Relaxed structures from a DFT study of Ba on B's site in BN (F-43m)

They can include metastable forms and reference structures, such as a clean host or a free molecule. Learned potentials proposed many of the starting structures, and made any amorphous part.

A periodic cell (B63BaN64, net moment 1 μB), relaxed in DD-RSH-CAM with forces of up to 0.14 eV/Å left:
128
Lattice="-7.2194 0 7.2194 0 7.2194 7.2194 -7.2194 7.2194 0" pbc="T T T"
B -1.807 3.608 1.803
B -3.61 5.412 1.803
N -2.709 2.7 2.699
N -4.518 4.51 2.699
N -6.324 6.331 2.702
N -8.107 8.114 2.702
B -1.808 1.802 3.609
B -3.613 3.605 3.606
B -0.003 3.616 3.618
B -9.032 5.406 3.625
B -5.417 5.411 3.609
B -1.808 5.41 3.604
B -7.218 7.22 3.615
B -3.603 7.215 3.617
B -5.399 9.039 3.643
N -4.518 2.701 4.508
N -6.318 4.511 4.509
N -2.712 4.506 4.505
N -8.123 6.315 4.512
N -4.518 6.31 4.508
N -9.927 8.12 4.509
N -6.314 8.124 4.514
N -8.128 9.921 4.507
B -3.61 1.802 5.412
B -9.031 3.623 5.408
B -5.417 3.608 5.412
B -1.809 3.602 5.41
B -10.816 5.407 5.408
B -7.219 5.413 5.414
B -3.617 5.409 5.41
B -9.025 7.22 5.415
B -5.416 7.215 5.414
B -7.223 9.023 5.414
B -3.624 9.027 5.405
B -5.411 10.815 5.406
N -6.322 2.704 6.329
N -8.123 4.513 6.314
N -4.518 4.509 6.309
N -9.925 6.316 6.314
N -6.319 6.316 6.314
N -2.721 6.311 6.311
N -11.733 8.116 6.329
N -8.123 8.12 6.314
N -4.517 8.12 6.311
N -9.929 9.921 6.309
N -6.318 9.922 6.311
N -8.127 11.718 6.311
B -7.217 3.614 7.221
B -3.603 3.615 7.216
B -9.024 5.414 7.22
B -5.415 5.413 7.216
B -10.824 7.221 7.221
B -7.221 7.217 7.218
B -3.617 7.21 7.211
B -9.025 9.023 7.217
B -5.418 9.021 7.217
B -7.228 10.822 7.212
B -3.611 10.827 7.216
B -9.095 12.562 7.246
Ba -14.345 7.319 7.343
B -12.534 9.122 7.262
N -8.107 2.705 8.114
N -9.928 4.51 8.119
N -6.314 4.515 8.123
N -11.733 6.331 8.114
N -8.123 6.316 8.119
N -4.517 6.312 8.119
N -9.923 8.124 8.123
N -6.32 8.119 8.117
N -2.712 8.107 8.106
N -8.126 9.922 8.119
N -4.516 9.922 8.118
N -11.666 9.992 8.13
N -9.978 11.679 8.117
N -6.331 11.726 8.106
N -8.413 13.246 8.345
N -13.177 8.476 8.466
B -5.399 3.642 9.04
B -7.222 5.414 9.024
B -3.625 5.403 9.029
B -9.025 7.216 9.024
B -5.418 7.216 9.022
B -10.796 9.04 9.041
B -7.222 9.021 9.022
B -3.614 9.018 9.019
B -9.035 10.813 9.029
B -5.42 10.825 9.019
B -12.533 7.265 9.121
B -14.391 9.124 9.122
B -7.28 12.562 9.066
B -9.096 14.377 9.067
N -8.128 4.509 9.92
N -9.929 6.31 9.92
N -6.318 6.312 9.921
N -8.126 8.12 9.921
N -4.516 8.12 9.921
N -9.922 9.929 9.93
N -6.319 9.922 9.921
N -11.729 11.736 9.93
N -11.666 8.129 9.99
N -13.528 9.991 9.99
N -8.125 11.688 9.967
N -9.971 13.533 9.968
B -7.227 7.211 10.824
B -9.034 9.027 10.816
B -5.42 9.018 10.826
B -10.826 10.832 10.834
B -7.223 10.827 10.828
B -12.63 12.624 10.817
B -10.831 14.434 10.828
N -8.126 6.312 11.717
N -9.976 8.115 11.681
N -6.33 8.108 11.725
N -11.729 9.929 11.735
N -8.124 9.968 11.687
N -13.543 11.683 11.682
N -9.925 11.732 11.732
N -11.689 13.534 11.687
B -9.09 7.249 12.568
B -7.281 9.063 12.567
B -14.406 12.57 12.57
B -12.594 14.376 12.569
N -8.402 8.346 13.253
N -13.31 13.261 13.257
N -9.97 9.968 13.533
N -11.689 11.688 13.533
B -9.092 9.065 14.376
B -12.593 12.568 14.376

A periodic cell (B63BaN64, charge +3, net moment 4 μB), relaxed in HSE06 with forces of up to 0.23 eV/Å left:
128
Lattice="-7.2194 0 7.2194 0 7.2194 7.2194 -7.2194 7.2194 0" pbc="T T T"
B -3.613 3.606 0.017
B -3.625 1.812 1.814
B -5.408 3.595 1.814
B -1.819 3.619 1.814
B -3.602 5.401 1.814
B -0.007 1.888 1.89
B -5.333 7.215 1.89
N -2.712 2.705 2.705
N -4.515 4.508 2.705
N -6.325 6.318 2.702
N -8.122 8.114 2.702
B -3.612 0.013 3.606
B -5.409 1.811 3.598
B -1.821 1.813 3.62
B -7.207 3.608 3.606
B -3.614 3.607 3.609
B -0.02 3.605 3.607
B -9.033 5.407 3.635
B -5.407 5.4 3.62
B -1.818 5.402 3.597
B -7.223 7.216 3.624
B -3.615 7.2 3.607
B -5.413 9.025 3.635
N -4.516 2.704 4.508
N -6.316 4.509 4.51
N -2.711 4.509 4.508
N -8.125 6.314 4.51
N -4.516 6.309 4.51
N -9.93 8.123 4.511
N -6.321 8.118 4.51
N -8.13 9.923 4.51
B -1.898 7.221 5.323
B -7.22 12.54 5.323
B -3.605 1.812 5.404
B -9.034 3.637 5.404
B -5.408 3.616 5.404
B -1.819 3.597 5.404
B -10.802 5.405 5.404
B -7.22 5.416 5.417
B -3.623 5.401 5.404
B -9.024 7.22 5.417
B -5.423 7.213 5.417
B -7.227 9.016 5.417
B -3.643 9.027 5.405
B -5.412 10.795 5.404
N -6.328 2.701 6.319
N -8.127 4.511 6.312
N -4.517 4.511 6.31
N -9.929 6.313 6.312
N -6.321 6.314 6.312
N -2.707 6.321 6.32
N -11.739 8.111 6.32
N -8.125 8.118 6.312
N -4.518 8.119 6.312
N -9.929 9.921 6.31
N -6.32 9.921 6.312
N -8.118 11.732 6.32
B -5.331 1.89 7.22
B -7.224 3.626 7.218
B -3.614 3.606 7.202
B -9.023 5.416 7.221
B -5.423 5.417 7.213
B -10.815 7.215 7.218
B -7.223 7.216 7.217
B -3.632 7.217 7.217
B -9.023 9.016 7.214
B -5.423 9.016 7.22
B -1.897 9.11 7.22
B -7.222 10.807 7.217
B -9.116 12.542 7.221
B -5.329 12.541 7.219
N -8.122 2.704 8.114
N -9.929 4.51 8.122
N -6.321 4.511 8.118
N -11.737 6.318 8.114
N -8.126 6.314 8.117
N -4.518 6.314 8.117
N -9.928 8.118 8.117
N -6.321 8.118 8.117
N -2.709 8.114 8.114
N -8.125 9.921 8.117
N -4.517 9.922 8.122
N -11.694 9.965 8.123
N -9.972 11.686 8.124
N -6.325 11.729 8.114
N -13.248 8.414 8.416
N -8.419 13.238 8.417
B -5.413 3.635 9.026
B -7.227 5.416 9.017
B -3.642 5.406 9.026
B -9.023 7.212 9.017
B -5.423 7.22 9.017
B -10.805 9.026 9.026
B -7.219 9.016 9.017
B -9.034 10.796 9.026
B -1.895 7.218 9.11
B -7.221 12.544 9.11
N -8.129 4.511 9.922
N -9.929 6.31 9.922
N -6.32 6.313 9.92
N -8.126 8.119 9.92
N -4.518 8.122 9.922
N -9.93 9.923 9.92
N -6.317 9.922 9.922
N -11.735 11.728 9.92
N -11.694 8.124 9.962
N -13.534 9.965 9.963
N -8.132 11.687 9.963
N -9.972 13.527 9.963
B -5.412 5.405 10.796
B -7.223 7.216 10.807
B -9.035 9.028 10.796
B -10.833 10.825 10.825
N -8.119 6.32 11.731
N -9.974 8.125 11.683
N -6.327 8.112 11.73
N -11.737 9.921 11.726
N -8.132 9.967 11.683
N -13.533 11.684 11.682
N -9.929 11.729 11.726
N -11.691 13.526 11.682
B -7.227 9.111 12.543
B -12.548 14.431 12.542
N -8.428 8.424 13.235
N -13.236 13.227 13.234
N -9.974 9.967 13.524
N -11.691 11.684 13.524
Ba -7.224 7.222 14.419

A periodic cell (B63BaN64, charge +2, net moment 1 μB), relaxed in HSE06 with forces of up to 0.31 eV/Å left:
128
Lattice="-7.2194 0 7.2194 0 7.2194 7.2194 -7.2194 7.2194 0" pbc="T T T"
B -3.606 3.605 0.006
Ba -7.208 7.18 0.164
B -5.408 3.6 1.808
B -3.6 5.408 1.808
N -2.706 2.705 2.699
N -4.513 4.513 2.7
N -6.328 6.326 2.699
N -8.113 8.111 2.693
B -3.617 0.014 3.612
B -1.814 1.813 3.612
B -7.211 3.6 3.617
B -3.61 3.609 3.604
B -0.014 3.615 3.611
B -9.037 5.403 3.644
B -5.406 5.406 3.617
B -1.811 5.411 3.598
B -7.221 7.219 3.625
B -3.602 7.21 3.616
B -5.406 9.034 3.642
N -4.511 2.708 4.504
N -6.314 4.514 4.507
N -2.709 4.511 4.504
N -8.124 6.316 4.512
N -4.514 6.314 4.508
N -9.925 8.126 4.506
N -6.318 8.122 4.511
N -8.126 9.925 4.506
B -3.602 1.815 5.401
B -9.026 3.624 5.409
B -5.41 3.616 5.404
B -1.815 3.603 5.401
B -10.807 5.412 5.407
B -7.216 5.415 5.417
B -3.617 5.41 5.404
B -9.022 7.223 5.416
B -5.417 7.215 5.417
B -7.224 9.021 5.416
B -3.626 9.025 5.409
B -5.413 10.806 5.407
N -6.316 2.711 6.318
N -8.121 4.514 6.314
N -4.514 4.513 6.308
N -9.925 6.318 6.313
N -6.318 6.317 6.313
N -2.71 6.316 6.32
N -11.732 8.123 6.315
N -8.123 8.122 6.313
N -4.515 8.119 6.314
N -9.926 9.926 6.307
N -6.32 9.924 6.313
N -8.123 11.734 6.319
B -5.321 1.908 7.214
B -7.214 3.622 7.216
B -3.612 3.61 7.201
B -1.912 5.318 7.218
B -9.02 5.417 7.22
B -5.418 5.417 7.214
B -10.815 7.225 7.214
B -7.22 7.218 7.218
B -3.623 7.213 7.217
B -9.023 9.021 7.213
B -5.418 9.019 7.22
B -7.226 10.813 7.215
N -8.108 2.704 8.111
N -9.926 4.513 8.119
N -6.315 4.515 8.12
N -11.735 6.329 8.111
N -8.122 6.317 8.117
N -4.517 6.313 8.12
N -9.925 8.124 8.119
N -6.318 8.121 8.117
N -2.705 8.107 8.112
N -8.126 9.923 8.12
N -4.514 9.925 8.118
N -11.68 9.979 8.128
N -9.983 11.676 8.131
N -6.331 11.735 8.111
N -13.204 8.462 8.403
N -8.474 13.195 8.42
B -9.029 3.614 9.023
B -5.405 3.642 9.031
B -7.222 5.418 9.019
B -3.646 5.403 9.034
B -9.02 7.217 9.021
B -5.419 7.221 9.019
B -10.798 9.035 9.032
B -7.218 9.019 9.021
B -3.615 9.028 9.022
B -9.038 10.794 9.034
B -7.205 1.905 9.1
B -12.535 7.24 9.11
B -1.911 7.203 9.107
B -7.242 12.529 9.116
N -8.126 4.511 9.919
N -9.927 6.314 9.92
N -6.316 6.315 9.919
N -8.123 8.122 9.921
N -4.512 8.125 9.918
N -9.927 9.923 9.931
N -6.314 9.927 9.919
N -11.735 11.732 9.931
N -11.684 8.134 9.973
N -13.525 9.974 9.973
N -8.137 11.679 9.976
N -9.98 13.522 9.976
B -5.412 5.411 10.807
B -7.218 7.219 10.814
B -9.028 9.027 10.816
B -5.411 9.03 10.817
B -10.83 10.827 10.834
N -8.118 6.319 11.72
N -9.967 8.121 11.691
N -6.318 8.118 11.718
N -11.732 9.927 11.736
N -8.121 9.966 11.691
N -13.535 11.692 11.691
N -9.929 11.729 11.737
N -11.692 13.535 11.689
B -7.218 5.353 12.55
B -5.349 7.219 12.548
B -9.076 7.253 12.569
B -7.251 9.077 12.568
N -13.28 13.288 13.242
N -8.341 8.344 13.28
N -9.962 9.961 13.53
N -11.698 11.696 13.525
B -9.073 9.073 14.391
B -12.564 12.565 14.418

A periodic cell (B63BaN64, charge +3, atomic moments summing to 1.6 μB), relaxed in r2SCAN with forces of up to 0.29 eV/Å left:
128
Lattice="-7.2194 0 7.2194 0 7.2194 7.2194 -7.2194 7.2194 0" pbc="T T T"
B -3.613 3.607 0.015
Ba -7.224 7.228 0.027
B -3.625 1.811 1.813
B -5.409 3.595 1.813
B -1.819 3.616 1.813
B -3.604 5.402 1.813
N -2.712 2.704 2.704
N -4.516 4.508 2.704
N -6.33 6.325 2.689
N -8.114 8.108 2.689
B -3.615 0.011 3.607
B -1.816 1.808 3.612
B -7.208 3.605 3.607
B -3.614 3.605 3.608
B -0.021 3.609 3.608
B -9.035 5.405 3.638
B -5.411 5.403 3.612
B -1.819 5.401 3.598
B -7.223 7.216 3.624
B -3.611 7.199 3.608
B -5.409 9.03 3.642
N -4.516 2.703 4.508
N -6.318 4.511 4.503
N -2.713 4.507 4.507
N -8.126 6.313 4.509
N -4.519 6.311 4.503
N -9.928 8.121 4.503
N -6.32 8.119 4.509
N -8.128 9.92 4.503
B -0.006 5.325 5.33
B -1.897 7.215 5.327
B -3.6 1.81 5.399
B -9.033 3.638 5.407
B -5.409 3.619 5.398
B -1.82 3.591 5.397
B -10.803 5.408 5.407
B -7.219 5.416 5.415
B -3.629 5.4 5.397
B -9.023 7.221 5.415
B -5.423 7.211 5.416
B -7.228 9.016 5.416
B -3.644 9.026 5.407
B -5.414 10.796 5.407
N -6.321 2.701 6.319
N -8.124 4.512 6.314
N -4.517 4.509 6.307
N -9.927 6.315 6.314
N -6.322 6.314 6.312
N -2.713 6.313 6.316
N -11.738 8.118 6.319
N -8.125 8.117 6.313
N -4.519 8.118 6.313
N -9.931 9.922 6.307
N -6.322 9.92 6.313
N -8.126 11.726 6.316
B -7.22 3.624 7.216
B -3.613 3.607 7.199
B -1.904 5.315 7.218
B -9.024 5.415 7.221
B -5.422 5.416 7.211
B -10.815 7.219 7.216
B -7.223 7.216 7.217
B -3.632 7.213 7.215
B -9.024 9.017 7.21
B -5.423 9.016 7.221
B -12.539 9.118 7.225
B -1.895 9.105 7.215
B -7.226 10.807 7.216
B -5.335 12.545 7.217
N -8.118 2.702 8.111
N -9.931 4.509 8.122
N -6.32 4.513 8.117
N -11.737 6.321 8.112
N -8.126 6.314 8.117
N -4.52 6.313 8.117
N -9.926 8.119 8.117
N -6.321 8.118 8.117
N -2.711 8.112 8.111
N -8.126 9.919 8.117
N -4.516 9.923 8.122
N -11.684 9.975 8.133
N -9.978 11.68 8.128
N -6.327 11.728 8.111
N -13.216 8.438 8.423
N -8.437 13.219 8.404
B -5.409 3.644 9.028
B -7.227 5.416 9.017
B -3.647 5.404 9.027
B -9.024 7.212 9.018
B -5.423 7.22 9.017
B -10.796 9.03 9.028
B -7.219 9.016 9.017
B -9.036 10.793 9.027
B -7.214 1.897 9.109
B -12.541 7.225 9.11
B -1.901 7.208 9.104
B -7.23 12.538 9.104
N -8.13 4.51 9.921
N -9.929 6.309 9.922
N -6.322 6.315 9.919
N -8.124 8.117 9.919
N -4.518 8.122 9.922
N -9.927 9.922 9.926
N -6.317 9.922 9.922
N -11.736 11.733 9.927
N -11.686 8.133 9.97
N -13.525 9.972 9.969
N -8.137 11.684 9.965
N -9.975 13.522 9.964
B -5.415 5.409 10.799
B -7.223 7.216 10.81
B -9.031 9.024 10.798
B -5.41 9.029 10.817
B -10.832 10.827 10.826
N -8.121 6.318 11.73
N -9.972 8.127 11.686
N -6.327 8.112 11.733
N -11.733 9.926 11.73
N -8.134 9.965 11.686
N -13.532 11.687 11.686
N -9.931 11.729 11.73
N -11.694 13.525 11.687
B -7.227 9.106 12.548
B -12.553 14.432 12.548
N -8.429 8.412 13.23
N -13.248 13.232 13.235
N -9.972 9.966 13.523
N -11.693 11.686 13.524

A periodic cell (B63BaN64, charge +3, net moment 2 μB), relaxed in DD-RSH-CAM with forces of up to 0.20 eV/Å left:
128
Lattice="-7.2194 0 7.2194 0 7.2194 7.2194 -7.2194 7.2194 0" pbc="T T T"
B -3.614 3.607 0.013
Ba -7.221 7.224 0.018
B -3.626 1.812 1.814
B -5.408 3.594 1.814
B -1.82 3.618 1.814
B -3.602 5.4 1.814
N -2.712 2.704 2.703
N -4.515 4.508 2.704
N -6.328 6.321 2.696
N -8.118 8.111 2.695
B -3.614 0.01 3.607
B -5.409 1.811 3.597
B -1.819 1.812 3.617
B -7.21 3.606 3.607
B -3.613 3.606 3.608
B -0.018 3.607 3.608
B -9.034 5.405 3.636
B -5.408 5.4 3.617
B -1.819 5.401 3.597
B -7.223 7.216 3.624
B -3.613 7.203 3.608
B -5.411 9.028 3.637
N -4.516 2.704 4.507
N -6.318 4.51 4.506
N -2.712 4.508 4.507
N -8.126 6.314 4.509
N -4.517 6.311 4.506
N -9.929 8.121 4.506
N -6.32 8.119 4.509
N -8.129 9.922 4.506
B -0.004 5.322 5.325
B -1.899 7.217 5.323
B -3.602 1.812 5.401
B -9.034 3.637 5.406
B -5.408 3.618 5.4
B -1.819 3.594 5.4
B -10.803 5.406 5.406
B -7.219 5.416 5.416
B -3.626 5.4 5.4
B -9.023 7.22 5.416
B -5.423 7.212 5.416
B -7.227 9.016 5.416
B -3.643 9.027 5.406
B -5.412 10.796 5.406
N -6.325 2.703 6.319
N -8.126 4.512 6.312
N -4.517 4.51 6.308
N -9.928 6.314 6.312
N -6.321 6.314 6.312
N -2.71 6.318 6.318
N -11.736 8.114 6.319
N -8.125 8.118 6.312
N -4.519 8.118 6.312
N -9.93 9.922 6.309
N -6.321 9.921 6.312
N -8.122 11.729 6.318
B -5.323 1.896 7.22
B -7.222 3.627 7.217
B -3.613 3.607 7.203
B -1.903 5.316 7.218
B -9.023 5.416 7.221
B -5.423 5.416 7.213
B -10.813 7.217 7.217
B -7.223 7.216 7.216
B -3.634 7.215 7.216
B -9.024 9.016 7.213
B -5.423 9.016 7.221
B -1.899 9.11 7.217
B -7.224 10.805 7.217
B -5.33 12.541 7.219
N -8.119 2.703 8.112
N -9.93 4.509 8.121
N -6.32 4.512 8.118
N -11.736 6.32 8.112
N -8.125 6.314 8.117
N -4.519 6.313 8.117
N -9.927 8.119 8.118
N -6.321 8.118 8.117
N -2.71 8.112 8.112
N -8.126 9.92 8.118
N -4.516 9.923 8.121
N -11.689 9.969 8.125
N -9.976 11.683 8.125
N -6.327 11.728 8.112
N -13.228 8.428 8.417
N -8.433 13.223 8.41
B -5.41 3.638 9.028
B -7.227 5.416 9.017
B -3.644 5.404 9.028
B -9.023 7.213 9.017
B -5.423 7.219 9.017
B -10.802 9.029 9.028
B -7.22 9.016 9.017
B -9.036 10.795 9.028
B -7.219 1.894 9.11
B -12.544 7.219 9.111
B -1.902 7.213 9.11
B -7.225 12.537 9.109
N -8.129 4.51 9.922
N -9.929 6.31 9.922
N -6.321 6.314 9.92
N -8.126 8.119 9.92
N -4.517 8.121 9.922
N -9.929 9.922 9.923
N -6.318 9.922 9.922
N -11.737 11.73 9.923
N -11.691 8.127 9.965
N -13.532 9.967 9.965
N -8.133 11.686 9.963
N -9.973 13.526 9.963
B -5.413 5.406 10.799
B -7.224 7.216 10.807
B -9.034 9.027 10.798
B -10.833 10.826 10.827
N -8.12 6.319 11.73
N -9.972 8.125 11.685
N -6.327 8.112 11.73
N -11.736 9.923 11.728
N -8.132 9.965 11.686
N -13.534 11.687 11.686
N -9.93 11.729 11.728
N -11.694 13.527 11.686
B -5.33 7.215 12.543
B -7.225 9.11 12.543
N -8.428 8.416 13.231
N -13.244 13.233 13.236
N -9.972 9.966 13.525
N -11.694 11.687 13.526

A periodic cell (B63BaN64, charge +2, net moment 1 μB), relaxed in DD-RSH-CAM with forces of up to 0.13 eV/Å left:
128
Lattice="-7.2194 0 7.2194 0 7.2194 7.2194 -7.2194 7.2194 0" pbc="T T T"
B -3.605 3.604 0.005
Ba -7.183 7.179 0.129
B -3.616 1.81 1.805
B -5.406 3.597 1.812
B -1.811 3.614 1.805
B -3.598 5.405 1.812
N -2.707 2.706 2.701
N -4.513 4.512 2.703
N -6.326 6.324 2.702
N -8.114 8.112 2.695
B -3.615 0.012 3.61
B -5.413 1.811 3.601
B -1.815 1.814 3.615
B -7.214 3.603 3.616
B -3.61 3.609 3.607
B -0.013 3.613 3.61
B -9.035 5.405 3.642
B -5.406 5.405 3.62
B -1.811 5.411 3.602
B -7.221 7.219 3.624
B -3.604 7.214 3.616
B -5.407 9.033 3.641
N -4.513 2.708 4.506
N -6.315 4.513 4.509
N -2.709 4.511 4.506
N -8.123 6.317 4.511
N -4.514 6.313 4.509
N -9.927 8.126 4.507
N -6.318 8.122 4.512
N -8.127 9.926 4.508
B -3.603 1.815 5.403
B -9.028 3.624 5.409
B -5.412 3.615 5.406
B -1.816 3.602 5.403
B -10.804 5.41 5.406
B -7.217 5.415 5.418
B -3.617 5.411 5.407
B -9.022 7.223 5.416
B -5.417 7.215 5.418
B -7.225 9.021 5.416
B -3.626 9.026 5.409
B -5.411 10.803 5.407
N -6.319 2.708 6.32
N -8.121 4.514 6.314
N -4.514 4.513 6.309
N -9.925 6.318 6.313
N -6.319 6.317 6.313
N -2.71 6.318 6.32
N -11.734 8.121 6.318
N -8.123 8.122 6.313
N -4.516 8.12 6.314
N -9.927 9.927 6.308
N -6.319 9.924 6.313
N -8.122 11.735 6.319
B -5.323 1.908 7.218
B -7.216 3.621 7.217
B -3.612 3.611 7.206
B -1.91 5.323 7.219
B -9.02 5.415 7.221
B -5.419 5.417 7.214
B -10.813 7.223 7.216
B -7.22 7.218 7.218
B -3.623 7.215 7.217
B -9.022 9.021 7.214
B -5.417 9.019 7.221
B -7.225 10.812 7.216
N -8.111 2.705 8.112
N -9.927 4.512 8.12
N -6.316 4.516 8.119
N -11.732 6.326 8.113
N -8.122 6.317 8.118
N -4.518 6.315 8.12
N -9.924 8.123 8.118
N -6.319 8.121 8.118
N -2.708 8.11 8.112
N -8.125 9.923 8.118
N -4.513 9.926 8.12
N -11.682 9.978 8.127
N -9.98 11.68 8.128
N -6.328 11.732 8.112
N -13.206 8.458 8.415
N -8.467 13.204 8.421
B -5.407 3.643 9.031
B -7.223 5.417 9.02
B -3.646 5.406 9.032
B -9.02 7.216 9.022
B -5.419 7.222 9.02
B -10.797 9.034 9.032
B -7.217 9.019 9.022
B -9.036 10.796 9.033
B -7.212 1.907 9.104
B -12.534 7.235 9.114
B -1.912 7.21 9.106
B -7.236 12.532 9.115
N -8.126 4.512 9.921
N -9.927 6.313 9.922
N -6.317 6.316 9.919
N -8.123 8.121 9.921
N -4.513 8.125 9.921
N -9.927 9.924 9.927
N -6.315 9.926 9.922
N -11.735 11.732 9.927
N -11.686 8.13 9.971
N -13.529 9.973 9.97
N -8.133 11.684 9.971
N -9.977 13.527 9.972
B -5.411 5.41 10.802
B -7.22 7.218 10.815
B -9.03 9.028 10.815
B -10.83 10.828 10.832
N -8.118 6.32 11.724
N -9.971 8.121 11.686
N -6.321 8.117 11.723
N -11.733 9.926 11.732
N -8.123 9.969 11.687
N -13.534 11.691 11.688
N -9.928 11.731 11.733
N -11.691 13.533 11.687
B -7.222 5.344 12.543
B -5.342 7.221 12.54
B -9.081 7.266 12.568
B -7.267 9.079 12.568
N -13.257 13.26 13.225
N -8.354 8.35 13.28
N -9.967 9.966 13.531
N -11.695 11.694 13.526
B -9.08 9.077 14.382
B -12.553 12.552 14.426
